DFT results

Crystal & Space group & System & Theory & Remark & Result & measured \\
\hline
monoclinic Ti6C3N2 & C2/m, #12 & under biaxial strain of -1% in the (010) plane & HSE06 & - & computed VBM–CBM gap 0.00 eV & - \\
rhombohedral Ga2W3Nb3 & R32, #155 & - & CHGNet 0.3.0 (machine-learned potential) & - & average volume per atom 16.7 Å^3/atom & - \\
hexagonal Al2GaC & P6_3/mmc, #194 & - & r2SCAN+D4 & - & average volume per atom 13.2 Å^3/atom & - \\
orthorhombic Cs4Ag2PBi & Amm2, #38 & - & MACE-MPA-0 (machine-learned potential) & - & average volume per atom 40.8 Å^3/atom & - \\
orthorhombic InScSi2O7 & Imma, #74 & under biaxial strain of -2% in the (001) plane & HSE06 & - & computed direct gap Eg,dir 5.321 eV & - \\
Ca4Ni4AlCd & Pmmm & - & PBEsol & - & enthalpy of formation -0.24 eV per atom & - \\
monoclinic BiPSe3 & P2_1/m, #11 & - & HSE06 & - & computed VBM–CBM gap 0.67 eV & - \\
rhombohedral SnLi2F6 & R3, #146 & - & LDA & doubtful: it includes the strain energy of another functional's geometry & enthalpy of formation -2.90 eV per atom & - \\
orthorhombic TiTaHfCo6Si6 & Fmm2, #42 & 10 GPa & HSE06 & - & computed VBM–CBM gap 0.00 eV & - \\
Cu3ZnAl2 & P4/mmm & - & TM & doubtful: it includes the strain energy of another functional's geometry & energy relative to the Immm phase 5.92 meV/atom & - \\
tetragonal In3MgBa & I-4m2, #119 & 3 GPa & HSEsol & - & near-Fermi-level density of states (DOS, window half-width ≈ 0.2 eV) 0.247 states/eV per atom & - \\
trigonal V2Se3 & P-31c, #163 & - & HSE06 & - & net magnetization 0.80 Bohr magnetons per atom & - \\
trigonal Hg4Cd2S3Se3 & P3m1, #156 & - & PET-MAD-S 1.6+D3(BJ) (machine-learned potential) & - & lowest zone-center optical phonon frequency (negative if imaginary) 16.17 1/cm & - \\
orthorhombic PbAg2Te3 & Cmc2_1, #36 & - & PBEsol & - & density ρ 6.669 g/cm³; average nearest-neighbor distance 2.753 Å; lattice parameter a 13.66 Å; unit-cell parameter b 7.777 Å; c lattice constant 7.554 Å; average nearest-neighbor distance at the 4-coordinate Pb site 2.937 Å & - \\
MgSc2Co & P4/mmm & - & PBEsol & - & lowest zone-center optical phonon frequency (negative if imaginary) 130.6 1/cm & - \\
cubic AlAgPtSc & F-43m, #216 & - & r2SCAN & - & near-Fermi-level density of states (DOS, window half-width ≈ 0.2 eV) 0.441 states/eV per atom; average Fermi velocity 6.048 10⁵ m/s; modulus of rigidity (Hill average) 32.62 GPa; Hill-averaged Young's modulus 90.72 GPa; stiffness matrix element C11 166.9 GPa; stiffness matrix element C12 123.8 GPa & - \\
cubic CmPd3 & Pm-3m, #221 & +3% uniaxial strain parallel to [110] & HSE06 & - & near-Fermi-level density of states (DOS, window half-width ≈ 0.4 eV) 0.232 states/eV per atom; maximum local spin moment 6.800 μ_B & - \\
α-PtTi & - & uniaxially strained by +4.5% along [010], zero transverse strain & WC & - & near-Fermi-level density of states (DOS, window half-width ≈ 0.2 eV) 1.216 states/eV per atom; average Fermi velocity 2.702 10⁵ m/s; elastic strain energy 31.79 meV/atom; σ_uniaxial (tensile > 0) 13.14 GPa & - \\
Mn3Sn & Pm-3n & - & mTASK & not the ground state & near-Fermi-level density of states (DOS, window half-width ≈ 0.2 eV) 0.418 states/eV per atom; degree of spin polarisation around EF 15.63 %; maximum local spin moment 4.105 μ_B & Mn3Sn (P63/mmc): ordered moment = 3 μB (for Mn, by neutron diffraction) \\
Cd4Mg3S2Se5 & R3m & - & HSE06 & - & computed VBM–CBM gap 0.92 eV & - \\
orthorhombic AlCuSTe & Ama2, #40 & - & vdW-DF-cx & doubtful: it includes the strain energy of another functional's geometry & enthalpy of formation -0.47 eV per atom & - \\
orthorhombic AuCuSc4Hf2 & Pmmm, #47 & under +3% shear between [010] and [001] & r2SCAN & - & average nearest-neighbor distance 2.929 Å; minimum first-shell distance around Au 2.869 Å; distance from gold to the furthest atom in its first coordination sphere 3.204 Å & - \\
tetragonal CdAs2 & I4_122, #98 & under biaxial strain of +0.8% in the (100) plane & GLLB-SC & - & electron effective mass 0.21 m_e & unstrained CdAs2 (I4122): electron mass = 0.2 m_e \\
orthorhombic AgNiBa4O8 & Cmmm, #65 & -2% uniaxial strain parallel to [100] & r2SCAN & - & near-Fermi-level density of states (DOS, window half-width ≈ 0.4 eV) 0.608 states/eV per atom; degree of spin polarisation around EF -25.28 %; maximum local spin moment 0.249 μ_B; elastic strain energy 2.342 meV/atom; σ_uniaxial (tensile > 0) -2.640 GPa & - \\
tetragonal AuRhTa & I4mm, #107 & under biaxial strain of -3.6% in the (001) plane & r2SCAN & - & lattice strain perpendicular to the (001) planes 4.370 % & - \\
trigonal Si2S3 & P-31m, #162 & - & TM & - & reflectivity at 589 nm 29.31 %; 589 nm refractive index 3.306; extinction coefficient k at 589 nm 0.407; 193 nm refractive index 2.464; extinction coefficient k at 193 nm 2.622 & - \\
Fe4Mn3Ni & Pmmm & - & PET-OMat-S (machine-learned potential) & - & modulus of rigidity (Hill average) 53.93 GPa; Hill-averaged Young's modulus 145.6 GPa; Hill-averaged Poisson ratio 0.350; longitudinal wave velocity of the polycrystalline aggregate 5.313 km s⁻¹; transverse elastic wave velocity in the polycrystal 2.552 km s⁻¹; elastic-constant Debye temperature TD 381.8 K & - \\
1T-NbTe2 & P-3m1, #164 & - & HSE06+D3(BJ) & - & computed VBM–CBM gap 0.00 eV & NbTe2 (phase not stated): band gap = 0 eV (metallic, no gap) \\
tetragonal SnMn2YSi & I4mm, #107 & - & PBEsol & not the ground state & computed VBM–CBM gap 0.00 eV & - \\
SrPb2SnTe3S & Pm & - & r2SCAN & - & computed VBM–CBM gap 0.93 eV & - \\
orthorhombic ordered Sc0.6In0.2Ga0.2N & Imm2, #44 & (001) in-plane biaxial strain of -4.5%, no out-of-plane cell relaxation & HSE06 & - & average nearest-neighbor distance 2.136 Å; minimum first-shell distance around Ga 2.087 Å; distance from gallium to the furthest atom in its first coordination sphere 2.158 Å & - \\
orthorhombic MnCd3S3Se & Amm2, #38 & - & PBEsol+SOC & - & maximum local spin moment 4.254 μ_B; largest magnitude of the atomic orbital moment μL 0.003 μ_B & - \\